We ran hybrid DFT (HSE06) on LuAlO3 in Ia-3 and found that its computed E$_{g}$ is 6.22 eV.
When Nb$_{2}$TeSe$_{3}$I$_{4}$ in Cm is calculated with r2SCAN+rVV10, the computed E$_{g}$ is 1.00 eV.
We ran r2SCAN+rVV10 on Cs$_{2}$LaSb$_{4}$O$_{12}$F in R-3 and found that its computed E$_{g}$ is 2.85 eV.
When RaH$_{2}$ in Fm-3m is calculated with hybrid DFT (HSE06), the computed E$_{g}$ is 2.52 eV.
We ran hybrid DFT (HSE06) on Mg8Mo16O55Te in P1 and found that its computed E$_{g}$ is 2.78 eV.
We ran hybrid DFT (HSE06) on Ba$_{11}$Sb$_{4}$Te$_{5}$ in Cc and found that its computed E$_{g}$ is 1.43 eV.
When VO(NO$_{3}$)$_{3}$ in P2$_{1}$/c is calculated with hybrid DFT (HSE06), the computed E$_{g}$ is 4.77 eV.
We ran DD-RSH-CAM with spin-orbit coupling on Ca$_{2}$WTeO$_{8}$ in P2/c and found that its computed E$_{g}$ is 6.15 eV.
We ran hybrid DFT (HSE06) on CuAuAl$_{2}$O$_{4}$ in P-6m2 and found that its computed E$_{g}$ is 2.22 eV.
When Ru5Os3PdPt in Pm is calculated with HSE06+D3, the computed E$_{g}$ is 0.00 eV.
We ran hybrid DFT (HSE06) on CsDySeS in P6$_{3}$mc (remark: 4f levels left out) and found that its computed E$_{g}$ is 2.74 eV.
We ran DD-r2SCANH with spin-orbit coupling on Mg7Zn3O10 in Pmmn and found that its computed E$_{g}$ is 6.12 eV.
As measured, SrSi6N8 (Imm2) has a band gap of 3.6 eV (powder, diffuse reflectance edge). When SrSi$_{6}$N$_{8}$ in Imm2 is calculated with G0W0 with spin-orbit coupling, the computed E$_{g}$ is 5.24 eV.
We ran hybrid DFT (HSE06) on CsLi$_{4}$AlAs$_{2}$S in Ibam and found that its computed E$_{g}$ is 2.27 eV.
We ran hybrid DFT (HSE06) on Zn$_{4}$B$_{6}$O$_{12}$S in I-43m and found that its computed E$_{g}$ is 6.54 eV.
We ran hybrid DFT (HSE06) on SrCa$_{2}$Ti$_{2}$O$_{7}$ in Cmc2$_{1}$ and found that its computed E$_{g}$ is 3.68 eV.
We ran DD-RSH-CAM with spin-orbit coupling on LiAgScInO$_{4}$ in P2$_{1}$/m and found that its computed E$_{g}$ is 4.16 eV.
When Ba$_{3}$PtZrSe$_{3}$S$_{3}$ in Cc is calculated with hybrid DFT (HSE06), the computed E$_{g}$ is 2.38 eV.
When Mo$_{3}$SClF$_{23}$ in P1 is calculated with hybrid DFT (HSE06), the computed E$_{g}$ is 3.83 eV.
When Zr$_{10}$NiSnSb$_{4}$ in I422 is calculated with DFT (r2SCAN), the computed E$_{g}$ is 0.00 eV.
When Li$_{2}$CO$_{3}$·H$_{2}$O in P2$_{1}$/c is calculated with HSE06+D3, the computed E$_{g}$ is 7.46 eV.
When NaMgMoO$_{4}$(OH) in Pnma is calculated with hybrid DFT (HSE06), the computed E$_{g}$ is 5.48 eV.
We ran hybrid DFT (HSE06) on LiCuCdGeS$_{4}$ in Pna2$_{1}$ and found that its computed E$_{g}$ is 2.13 eV.
We ran DFT (r2SCAN) on Sc9Zr10N20 in R-3m and found that its computed E$_{g}$ is 0.00 eV.